SevenNet-0 (machine-learned potential) predicts that Sn₂CuBaGe (space group I4mm) has a bulk modulus K of 50 GPa.
DFT-PBEsol predicts that tin(IV) fluoride (space group I4₁md) (remark: without LO-TO splitting) has an ω_max(Γ) of 636 cm⁻¹.
PET-OMat-S (machine-learned potential) gives NiRhAl₄ (space group I422) a bulk modulus K of 91 GPa.
hybrid DFT (HSE06) predicts that CrAl3Ga (space group R-3m) has a bulk modulus K of 100 GPa.
DFT-PBEsol gives TiPdNiGa (space group F-43m) a formation enthalpy of -0.59 eV atom⁻¹.
r²SCAN+D3(BJ) predicts that cesium hexachlorotitanate (space group Fm3̄m) has a formation enthalpy of -2.22 eV atom⁻¹. Experimentally, it has a formation enthalpy of -1797 kJ/mol.
r²SCAN+SOC predicts that Y₃MgCa₂Te₃Se₃ (space group Cm) (remark: doubtful: it includes the strain energy of another functional's geometry) has a formation enthalpy of -1.74 eV atom⁻¹.
r²SCAN+rVV10 gives orthorhombic Ba2SiO4 (space group Pnma) a V/N of 15.7 Å³/atom. Experiment gives it a volume of 15.84 Å³/atom (diffraction).
hybrid DFT (HSE06) predicts that Zr₃C₂N (space group I4/mmm) has a density of electronic states g(E) within roughly 0.2 eV on either side of the Fermi level of 0.164 states/eV per atom.
vdW-DF-cx gives scandium monoselenide (space group P6₃/mmc) a formation enthalpy of -1.72 eV atom⁻¹.
DFT (r2SCAN) gives ZnEuSi (space group P6₃/mmc) a V/N of 22.0 Å³/atom. As measured, it has a volume of 23.02 Å³/atom (diffraction).
B1WC gives Mg₂SiGeP₄ (space group I4̄) a V/N of 21.0 Å³/atom.
HISS gives Ni2AgZn (space group P4/mmm) (at 6 GPa) a calculated energy band gap of 0.00 eV.
PBEsol+U gives magnesium metasilicate (space group Ibam) a calculated minimum vertical band gap of 4.793 eV. Experiment gives MgSiO3 (enstatite, Pbca) a band gap of 8.8 eV (300 K, normal-incidence specular reflectance).
DFT (r2SCAN) gives PbIn₄S₃ (space group I4/mmm) a formation enthalpy of -0.41 eV atom⁻¹.
r²SCAN+D3(BJ) gives CS2 (space group R-3c) (at 4 GPa) a V/N of 20.0 Å³/atom.